monoclinic SiO₂ (silica) [P2₁/c, No. 14] by HSE => lattice parameter along the a axis 8.711 Å, b 5.058 Å, c lattice constant 10.05 Å, ρ 2.189 g/cm^3, average distance from each atom to its closest neighbor 1.608 Å, cell angle beta (conventional cell) 124.6 degrees; vs experimental value: SiO2 (hexagonal quartz-like): density 2.65 g/cm³
cubic Cu₂P [Fm-3m, No. 225] by r²SCAN => lattice parameter along the a axis 5.445 Å, ρ 6.502 g/cm^3, average distance from each atom to its closest neighbor 2.358 Å; vs experimental value: Cu2P (phase not stated): density 6.4 g/cm³
Ni5Si [Cmmm] by r²SCAN => lattice parameter along the a axis 3.508 Å, b 10.26 Å, c lattice constant 3.485 Å, ρ 8.517 g/cm^3, average distance from each atom to its closest neighbor 2.422 Å
trigonal Ba₃Au₂Zn₂As₄ [P-3m1, No. 164] by r²SCAN => lattice parameter along the a axis 4.478 Å, c lattice constant 16.65 Å, ρ 7.098 g/cm^3, average distance from each atom to its closest neighbor 2.784 Å
trigonal InAl₂NAs₂ [P3m1, No. 156], (0001) biaxial strain, ε = +3% by r²SCAN => lattice parameter along the a axis 3.974 Å, c lattice constant 9.235 Å, ρ 4.372 g/cm^3, average distance from each atom to its closest neighbor 2.237 Å, smallest first-neighbour distance of arsenic 2.440 Å, longest center-to-vertex distance in the As coordination polyhedron 2.631 Å
Ti₂AlC MAX phase [P6₃/mmc, No. 194] by r²SCAN => lattice parameter along the a axis 3.055 Å, c lattice constant 13.71 Å, ρ 4.036 g/cm^3, average distance from each atom to its closest neighbor 2.299 Å, min. NN distance for Al 2.885 Å; vs experimental value: a = 3.04, c = 13.6 Å (powder, XRD), density 4.1 g/cm³ (211 MAX phase)
cubic MnFeNiGa [F-43m, No. 216] by GGA-PBEsol => lattice parameter along the a axis 5.666 Å, ρ 8.736 g/cm^3, average distance from each atom to its closest neighbor 2.453 Å; vs experimental value: a = 5.799 Å (powder X-ray diffraction)
monoclinic ordered In₀.₅Al₀.₅S [C2/c, No. 15] by r²SCAN => lattice parameter along the a axis 9.934 Å, b 8.328 Å, c lattice constant 5.879 Å, ρ 3.444 g/cm^3, average distance from each atom to its closest neighbor 2.427 Å, cell angle beta (conventional cell) 125.3 degrees
trigonal AsSeCl [P3m1, No. 156] by HSE06+D3 => lattice parameter along the a axis 3.695 Å, c lattice constant 6.163 Å, ρ 4.315 g/cm^3, average distance from each atom to its closest neighbor 2.612 Å, smallest first-neighbour distance of selenium 2.571 Å, longest center-to-vertex distance in the Se coordination polyhedron 2.571 Å
β-NiMn, +4.5% axial strain in the [111] direction by r²SCAN => lattice parameter along the a axis 2.952 Å, ρ 7.352 g/cm^3, average distance from each atom to its closest neighbor 2.526 Å, smallest first-neighbour distance of manganese 2.526 Å, longest center-to-vertex distance in the Mn coordination polyhedron 2.645 Å, mean transverse strain ε_trans -0.809 %; vs experimental value: unstrained NiMn (Pm-3m): a = 2.98 Å (diffraction)
orthorhombic MgCdZn₂O₄ [Cmmm, No. 65] by GGA-PBEsol => lattice parameter along the a axis 6.221 Å, b 8.745 Å, c lattice constant 3.084 Å, ρ 6.561 g/cm^3, average distance from each atom to its closest neighbor 2.140 Å, smallest first-neighbour distance of magnesium 2.092 Å
rhombohedral In₃GaPSb₃ [R3m, No. 160], pressurized to 0.5 GPa by r²SCAN => lattice parameter along the a axis 4.431 Å, c lattice constant 43.57 Å, ρ 5.448 g/cm^3, average distance from each atom to its closest neighbor 2.661 Å, smallest first-neighbour distance of gallium 2.644 Å, longest center-to-vertex distance in the Ga coordination polyhedron 2.692 Å
monoclinic Ti₄CO [P2/m, No. 10] by GGA-PBEsol => lattice parameter along the a axis 4.778 Å, b 2.973 Å, c lattice constant 5.197 Å, ρ 4.939 g/cm^3, average distance from each atom to its closest neighbor 2.093 Å, cell angle beta (conventional cell) 91.76 degrees
CsRbLi2I4 [Imm2], -2% biaxial strain in the (100) plane by r²SCAN => lattice parameter along the a axis 4.789 Å, b 8.117 Å, c lattice constant 16.74 Å, ρ 3.777 g/cm^3, average distance from each atom to its closest neighbor 2.999 Å, smallest first-neighbour distance of cesium 3.779 Å
triclinic ordered Sn₀.₂₅Ge₀.₇₅O [P1, No. 1], (001) biaxial strain, ε = +1.5% by r²SCAN+rVV10 => lattice parameter along the a axis 4.881 Å, b 5.191 Å, c lattice constant 5.298 Å, ρ 4.963 g/cm^3, average distance from each atom to its closest neighbor 1.940 Å, smallest first-neighbour distance of germanium 1.897 Å
tetragonal LaNi₂As₂ [I4/mmm, No. 139], (001) biaxial strain, ε = +1.5% by r²SCAN => lattice parameter along the a axis 4.175 Å, c lattice constant 9.970 Å, ρ 7.760 g/cm^3, average distance from each atom to its closest neighbor 2.546 Å, smallest first-neighbour distance of nickel 2.370 Å, longest center-to-vertex distance in the Ni coordination polyhedron 2.370 Å; vs experimental value: unstrained LaNi2As2 (tetragonal ThCr2Si2-type, I4/mmm): c = 9.93 Å (diffraction)
orthorhombic Cd₄HgS₄Te [Imm2, No. 44], (001) biaxial strain, ε = -2% by HSE => lattice parameter along the a axis 4.190 Å, b 4.190 Å, c lattice constant 30.79 Å, ρ 5.568 g/cm^3, average distance from each atom to its closest neighbor 2.578 Å, smallest first-neighbour distance of sulfur 2.550 Å
orthorhombic CsAuCdSe₂ [Cmme, No. 67], (001) biaxial strain, ε = +0.75% by r²SCAN => lattice parameter along the a axis 6.830 Å, b 14.52 Å, c lattice constant 6.389 Å, ρ 6.294 g/cm^3, average distance from each atom to its closest neighbor 2.744 Å, smallest first-neighbour distance of cadmium 2.708 Å
orthorhombic SeOF₂ (seleninyl fluoride) [Pca2₁, No. 29], pressurized to 2 GPa by r²SCAN+D3(BJ) => lattice parameter along the a axis 5.333 Å, b 7.203 Å, c lattice constant 5.954 Å, ρ 3.861 g/cm^3, average distance from each atom to its closest neighbor 1.681 Å, smallest first-neighbour distance of fluorine 1.731 Å; vs experimental value: SeOF2 (Pca21): a = 5.65, b = 7.46, c = 6.24 Å (diffraction, on the paper's own axes)
CuPt-ordered Ga₀.₅Al₀.₅As [R3m, No. 160], (0001) biaxial strain, ε = +0.75% by r²SCAN => lattice parameter along the a axis 4.042 Å, c lattice constant 19.58 Å, ρ 4.434 g/cm^3, average distance from each atom to its closest neighbor 2.459 Å, smallest first-neighbour distance of arsenic 2.459 Å, longest center-to-vertex distance in the As coordination polyhedron 2.472 Å
CoIrGe2 [Pmn21], +2% uniaxial strain along [010] by r²SCAN => lattice parameter along the a axis 3.390 Å, b 5.503 Å, c lattice constant 6.187 Å, ρ 11.41 g/cm^3, average distance from each atom to its closest neighbor 2.401 Å, smallest first-neighbour distance of iridium 2.407 Å
cubic Na₂CdPb [F-43m, No. 216] by GGA-PBEsol => lattice parameter along the a axis 7.351 Å, ρ 6.113 g/cm^3, average distance from each atom to its closest neighbor 3.183 Å; vs experimental value: a = 7.39 Å (diffraction)
MgZn3S2Se2 [R3m], +1% uniaxial strain along [0001] by r²SCAN => lattice parameter along the a axis 3.936 Å, c lattice constant 39.38 Å, ρ 4.172 g/cm^3, average distance from each atom to its closest neighbor 2.407 Å, smallest first-neighbour distance of sulfur 2.342 Å, longest center-to-vertex distance in the S coordination polyhedron 2.466 Å
Zr2SSeTe2 [P3m1], -1% uniaxial strain along [11-20] by r²SCAN+D3(BJ) => lattice parameter along the a axis 3.850 Å, c lattice constant 12.87 Å, ρ 5.549 g/cm^3, average distance from each atom to its closest neighbor 2.712 Å, smallest first-neighbour distance of zirconium 2.558 Å, longest center-to-vertex distance in the Zr coordination polyhedron 2.909 Å
AgCuGa2O4 [P-6m2] by HSE => lattice parameter along the a axis 2.989 Å, c lattice constant 11.90 Å, ρ 6.761 g/cm^3, average distance from each atom to its closest neighbor 1.954 Å, smallest first-neighbour distance of gallium 1.994 Å, longest center-to-vertex distance in the Ga coordination polyhedron 1.995 Å
trigonal RaSr₂S₃ [P-3m1, No. 164] by HSE => lattice parameter along the a axis 4.391 Å, c lattice constant 10.83 Å, ρ 4.569 g/cm^3, average distance from each atom to its closest neighbor 3.084 Å, average distance from Ra to its 6 nearest neighbors 3.233 Å
beta-strontium disilicide by r²SCAN => lattice parameter along the a axis 4.446 Å, c lattice constant 13.82 Å, ρ 3.496 g/cm^3, average distance from each atom to its closest neighbor 2.611 Å, min. NN distance for Sr 3.195 Å; vs experimental value: a = 4.438, c = 13.83 Å (α-ThSi2 type), density 3.51 g/cm³ (α-ThSi2 type, high-pressure high-temperature synthesised form, X-ray diffraction)
monoclinic Sn₃Pb₃S₂Se₄ [C2, No. 5], (010) biaxial strain, ε = -1% by r²SCAN => lattice parameter along the a axis 7.314 Å, b 13.10 Å, c lattice constant 7.311 Å, ρ 6.832 g/cm^3, average distance from each atom to its closest neighbor 2.859 Å, smallest first-neighbour distance of sulfur 2.735 Å
monoclinic Na₃Ag₂AuF₆ [C2/m, No. 12], (001) biaxial strain, ε = -0.8% by r²SCAN => lattice parameter along the a axis 5.572 Å, b 9.631 Å, c lattice constant 6.839 Å, ρ 5.593 g/cm^3, average distance from each atom to its closest neighbor 2.089 Å, smallest first-neighbour distance of silver 2.075 Å
trigonal Sc₃N₂ [P-3m1, No. 164], (0001) biaxial strain, ε = +1.5% by r²SCAN => lattice parameter along the a axis 3.259 Å, c lattice constant 7.878 Å, ρ 3.732 g/cm^3, average distance from each atom to its closest neighbor 2.215 Å, smallest first-neighbour distance of scandium 2.191 Å, longest center-to-vertex distance in the Sc coordination polyhedron 2.309 Å
trigonal TaMoS₃Te [P3m1, No. 156], (0001) biaxial strain, ε = -1% by r²SCAN+D3(BJ) => lattice parameter along the a axis 3.287 Å, c lattice constant 12.84 Å, ρ 6.922 g/cm^3, average distance from each atom to its closest neighbor 2.488 Å, smallest first-neighbour distance of sulfur 2.428 Å, longest center-to-vertex distance in the S coordination polyhedron 2.430 Å
Pb4MgS5 [R-3m] by HSE => lattice parameter along the a axis 4.101 Å, c lattice constant 50.93 Å, ρ 6.807 g/cm^3, average distance from each atom to its closest neighbor 2.888 Å, smallest first-neighbour distance of magnesium 2.729 Å, longest center-to-vertex distance in the Mg coordination polyhedron 2.729 Å